Simulation summary

LuScB2O6 (R-3), neutral vacancy on the lutetium sublattice, 40-atom simulation cell, with respect to the elemental phases by mBEEF (remark: doubtful: it includes the strain energy of another functional's geometry) -> defect formation energy 15.1 eV
calcium lanthanum thorium nitride CaLa2ThN4 (I4/mmm), (100) surface plane, slab thickness = 5.1 Å by HSEsol -> ionization potential 3.1 eV
Ru2Si (C2/m), (100) surface, 19.4 Å film by PET-OMAD-S (machine-learned potential) -> surface energy 2.8 J/m²
rhodium nickel platinum germanide Rh4Ni3PtGe4 (P-43m) by r2SCAN meta-GGA -> bulk modulus 189 GPa
ZnAlAsS(11-20) (R3m), slab thickness = 7.8 Å by r2SCAN meta-GGA -> surface energy 0.7 J/m²
Ta-Ga compound Ta5Ga3 (I4/mcm), (100) surface plane, slab thickness = 10.2 Å by GGA-PBEsol -> density of states within about 0.2 eV of the Fermi level 0.837 states/eV per atom
strontium magnesium vanadium oxide Sr3MgV2O9 (P-3m1), molybdenum-for-vanadium substitution, 1/6 substitution by r2SCAN meta-GGA -> lattice constant a 5.493 Å, lattice constant c 6.742 Å, mean distance from the doped site to its 6 nearest neighbours 1.906 Å, change in volume per atom 1.364 %
lanthanum scandium tantalum oxide LaScTa2O8 (P2) by r2SCAN meta-GGA -> volume 13 Å³ per atom
ZrPo (P63/mmc) by r2SCAN meta-GGA -> volume 26 Å³ per atom [measured: volume 24.30 Å³/atom (diffraction)]
low-temperature orthorhombic NaCN(001) (Pmmn), slab thickness = 4.9 Å by DFT-LDA -> ionization potential 7.2 eV
Ti-Mo-Pt compound TiMo2Pt (P4_2/mmc) by GGA-PBEsol -> density of states within about 0.4 eV of the Fermi level 1.118 states/eV per atom
Pt-Ag compound Pt2Ag (P-3m1), (10-11) surface plane, slab thickness = 13.6 Å by optB86b-vdW (remark: doubtful: it includes the strain energy of another functional's geometry) -> surface energy 1.9 J/m²
Cr-Pt-Ni compound CrPtNi3 (C2/m), (100) surface plane, slab thickness = 19.0 Å by r2SCAN meta-GGA -> density of states within about 0.2 eV of the Fermi level 1.423 states/eV per atom
Sn2S3Te (P1) by HSE06+D3(BJ) -> density of states within about 0.4 eV of the Fermi level 0.106 states/eV per atom
Li2TeF6 (P312) by GGA-PBEsol -> mean electron mass 1.54 electron masses
Mg-Rh-In compound MgRh3In2 (Cmmm), (010) surface plane, slab thickness = 20.1 Å by PET-OMAD-S (machine-learned potential) -> surface energy 1.5 J/m²